When Ca4ZnPb2 in R-3m is calculated with PBEsol, the ΔEf is -0.49 eV per atom.

We ran PBEsol on Ba2CuAgSb2 in P-6m2 (-2% uniaxial strain along [11-20]) and found that its atomic volume is 29.2 Å³/atom.

When Ba2Sr2Zn in I4/mmm (+2.25% uniaxial strain along [100], other dimensions held) is calculated with r²SCAN, the density of states within about 0.2 eV of the Fermi energy is 1.187 states/eV per atom, the strain energy per atom is 2.035 meV per atom and the uniaxial normal stress (compression negative) is 0.616 GPa.

When C2H6IBi in Pbca is calculated with PET-OMAD-S+D3(BJ) (machine-learned potential), the atomic volume is 13.3 Å³/atom.

When C6Cl2N4S2 in P21/c (at 4 GPa) is calculated with HSE06+D3, the longest S bond length in the first coordination shell is 1.580 angstrom and the (V − V0)/V0 is -18.06 %.

When Mg2Ni in Fm-3m is calculated with LDA, the bulk modulus B0 is 58 GPa.

We ran HSE06+D3(BJ) on Se (selenium) in R-3m (at 2 GPa) and found that its atomic volume is 22.6 Å³/atom. In the lab, Se (P21/c) at ambient pressure shows a volume of 30.28 Å³/atom (diffraction).

When Ni2GeSi in P21/m (+2% biaxial strain in the (001) plane, other dimensions held) is calculated with PBEsol, the density of states within about 0.2 eV of the Fermi energy is 0.274 states/eV per atom, the strain energy per atom is 11.81 meV per atom and the average of the two in-plane principal stresses (tension taken as positive) is 7.285 GPa.

We ran PET-OMat-S (machine-learned potential) on Zr4SnSe10 in C2/m (remark: doubtful: it includes the strain energy of another functional's geometry) and found that its ΔEf is -1.12 eV per atom.

We ran r²SCAN on PbTl2Se2O8 in R-3m and found that its atomic volume is 16.5 Å³/atom.

We ran HSE06 on MoNbSe2Te2 in P3m1 and found that its density of states within about 0.2 eV of the Fermi energy is 0.475 states/eV per atom.

When TaTi3Bi2P2 in P3m1 is calculated with LDA (remark: without LO-TO splitting), the highest Γ-point phonon frequency is 438 cm^-1.

We ran HSE06 on Cu2HgSiS4 in I-42m (at 6 GPa) and found that its calculated energy band gap is 1.85 eV.

When Pt4CuAl3 in P2/m is calculated with EAM (force field) (remark: doubtful: it relaxed to a cell whose proportions differ from the given one's by over 8%), the bulk modulus B0 is 184 GPa.

When AgTlMnTe2 in F222 (at 1 GPa) is calculated with MACE-MPA-0 (machine-learned potential), the atomic volume is 28.3 Å³/atom.

When BClBrI in P21/m (-0.5% biaxial strain in the (010) plane) is calculated with G0W0+BSE, the EB of the lowest-lying direct exciton is 2.565 eV, the energy of the first bright exciton is 5.160 eV and the refractive index at λ = 589 nm from the Bethe–Salpeter equation is 1.712.

We ran v2-sregTM on Na2Sc2As2O in I4/mmm (+2.4% uniaxial strain along [001]) and found that its density of states within about 0.2 eV of the Fermi energy is 0.081 states/eV per atom.

When Au4Ag4Ge in I4/mmm is calculated with LDA (remark: doubtful: it includes the strain energy of another functional's geometry), the ΔEf is 0.01 eV per atom.

We ran r²SCAN+D3(BJ) on CaS2C2O6F6 in R-3 (+2.4% biaxial strain in the (0001) plane, other dimensions held) (remark: doubtful) and found that its hole eff. mass (directional harmonic avg.) is 6.719 m0.

We ran mBEEF on LiAcFeH6 in P3m1 and found that its atomic volume is 9.9 Å³/atom.

We ran LAK on Ti5Si3 (pentatitanium trisilicide) in P63/mcm and found that its density of states within about 0.4 eV of the Fermi energy is 0.651 states/eV per atom.

When Os2PO5 in I41/amd (-2% uniaxial strain along [001]) is calculated with BLYP, the calculated energy band gap is 0.00 eV.

When NiPtO4 in P-3m1 is calculated with optB88-vdW (remark: doubtful: the gap is so narrow that the bands may be inverted), the me* is 1.25 m0.

When In4Te3 in Pnnm (-3% biaxial strain in the (100) plane) is calculated with PBEsol, the atomic volume is 29.9 Å³/atom. In experiments on unstrained In4Te3 (Pnnm), the volume is 31.62 Å³/atom (diffraction).